{"formula": "MnS", "sg": "P63/mmc, no. 194", "xc": "SevenNet-0 (machine-learned potential)", "remark": "not the ground state", "cell volume per atom [Å³ per atom]": 13.1, "measured": "MnS (F-43m): volume = 21.95 Å³/atom (diffraction)"}
{"formula": "Ba2BiSbO6", "sg": "R-3", "case": "-0.8% biaxial strain in the (10-10) plane", "xc": "MACE-MPA-0 (machine-learned potential)", "cell volume per atom [Å³ per atom]": 16.2, "measured": "unstrained Ba2BiSbO6 (R-3): volume = 15.66 Å³/atom (diffraction)"}
{"formula": "ZnAl", "sg": "Pm-3m, no. 221", "xc": "PET-OMat-S (machine-learned potential)", "cell volume per atom [Å³ per atom]": 16.2}
{"formula": "Sr2Cu3O4Cl2", "sg": "I4/mmm, no. 139", "xc": "MACE-MPA-0 (machine-learned potential)", "cell volume per atom [Å³ per atom]": 18.0, "measured": "volume = 17.07 Å³/atom (diffraction)"}
{"formula": "Sn2S3Se", "sg": "P2/m", "xc": "PET-OMAD-S+D3(BJ) (machine-learned potential)", "cell volume per atom [Å³ per atom]": 21.7}
{"formula": "ordered Sn0.25Ge0.75", "sg": "R3m, no. 160", "case": "[11-20] axis strained uniaxially by -1.5%", "xc": "GFN1-xTB (tight binding)", "cell volume per atom [Å³ per atom]": 26.0}
{"formula": "T-La2CuO4", "sg": "I4/mmm, no. 139", "case": "[001] axis strained uniaxially by +2%", "xc": "r2SCAN", "cell volume per atom [Å³ per atom]": 13.6, "measured": "unstrained La2CuO4 (Cmce): volume = 13.63 Å³/atom (diffraction)"}
{"formula": "L21 Ni2MnSn", "case": "+0.8% (111) biaxial strain", "xc": "LDA", "cell volume per atom [Å³ per atom]": 12.9, "measured": "unstrained Ni2MnSn (Fm-3m): volume = 13.91 Å³/atom (diffraction)"}
{"formula": "ordered Ga0.5Al0.5N", "sg": "R3m, no. 160", "xc": "PET-MAD-S 1.6 (machine-learned potential)", "cell volume per atom [Å³ per atom]": 10.9}
{"formula": "SiC", "sg": "P63/mmc", "case": "at 8 GPa", "xc": "GFN1-xTB (tight binding)", "remark": "doubtful: it relaxed to a cell whose proportions differ from the given one's by over 8%", "cell volume per atom [Å³ per atom]": 12.6, "measured": "SiC (R3m) at ambient pressure: volume = 10.36 Å³/atom (diffraction)"}
{"formula": "TiTa", "sg": "Pm-3m, no. 221", "xc": "PBEsol", "cell volume per atom [Å³ per atom]": 16.9}
{"formula": "pyrite-type PtP2", "sg": "Pa-3, no. 205", "xc": "r2SCAN", "cell volume per atom [Å³ per atom]": 15.6, "measured": "volume = 15.40 Å³/atom (diffraction)"}
{"formula": "Sc2AlGaN4", "sg": "P-1", "case": "P-1 order with 60% unlike pairs", "xc": "PBE", "cell volume per atom [Å³ per atom]": 10.4}
{"formula": "ZnPbO2", "sg": "P4mm, no. 99", "case": "[100] axis strained uniaxially by -1%", "xc": "optB88-vdW", "cell volume per atom [Å³ per atom]": 16.3}
{"formula": "Cd4SSeTe2", "sg": "Pm, no. 6", "xc": "optB88-vdW", "cell volume per atom [Å³ per atom]": 32.2}
{"formula": "CuCo2Pd", "sg": "P4mm", "xc": "SevenNet-0 (machine-learned potential)", "cell volume per atom [Å³ per atom]": 12.3}
{"formula": "Au4NBr", "sg": "I-4m2, no. 119", "xc": "r2SCAN", "cell volume per atom [Å³ per atom]": 19.1}
{"formula": "ordered AlSb0.6As0.4", "sg": "I-4m2, no. 119", "xc": "LAK", "cell volume per atom [Å³ per atom]": 27.7}
{"formula": "anatase-type SnO2", "xc": "vdW-DF-C09", "cell volume per atom [Å³ per atom]": 14.4, "measured": "SnO2 (P42/mnm): volume = 11.92 Å³/atom (diffraction)"}
{"formula": "Hf3ZrO8", "sg": "Pmm2", "xc": "SevenNet-l3i5+D3(BJ) (machine-learned potential)", "cell volume per atom [Å³ per atom]": 11.1}
{"formula": "TiCoPt3Si10", "sg": "R3m, no. 160", "xc": "PBE", "cell volume per atom [Å³ per atom]": 15.8}
{"formula": "MnFeCo2", "sg": "P4mm", "xc": "PBEsol", "remark": "doubtful", "cell volume per atom [Å³ per atom]": 10.2}
{"formula": "Ti2N2O", "sg": "Cmc21, no. 36", "case": "[100] axis strained uniaxially by -1%", "xc": "PBE", "cell volume per atom [Å³ per atom]": 16.7}
{"formula": "cubic CsPbBr3", "sg": "Pm-3m, no. 221", "xc": "PBE", "cell volume per atom [Å³ per atom]": 43.3, "measured": "volume = 40.45 Å³/atom (diffraction)"}
{"formula": "Mo", "xc": "rev-vdW-DF2", "cell volume per atom [Å³ per atom]": 15.7, "measured": "volume = 15.59 Å³/atom (diffraction)"}
{"formula": "MgCdSTe", "sg": "P3m1", "case": "+3% biaxial strain in the (0001) plane", "xc": "PBE", "cell volume per atom [Å³ per atom]": 30.7}
{"formula": "trirutile-type MgTa2O6", "case": "[001] axis strained uniaxially by +1.2%", "xc": "PBEsol", "cell volume per atom [Å³ per atom]": 11.5, "measured": "unstrained MgTa2O6 (P42/mnm): volume = 11.38 Å³/atom (diffraction)"}
{"formula": "L12 NbIr3", "xc": "optB88-vdW", "cell volume per atom [Å³ per atom]": 15.3, "measured": "volume = 14.75 Å³/atom (diffraction)"}
{"formula": "Sr2NbTiO6", "sg": "P4/mmm, no. 123", "case": "+1.5% (100) biaxial strain", "xc": "PET-OMAD-S (machine-learned potential)", "cell volume per atom [Å³ per atom]": 12.7}
{"formula": "Pt3NiSi4", "sg": "Pm, no. 6", "case": "-1% (010) biaxial strain", "xc": "PET-OMat-S (machine-learned potential)", "cell volume per atom [Å³ per atom]": 14.4}
{"formula": "GaIn2BN4", "sg": "Pm, no. 6", "xc": "GFN1-xTB (tight binding)", "cell volume per atom [Å³ per atom]": 13.1}
{"formula": "TaNbVSi6", "sg": "P2, no. 3", "xc": "PET-OMat-S (machine-learned potential)", "cell volume per atom [Å³ per atom]": 14.2}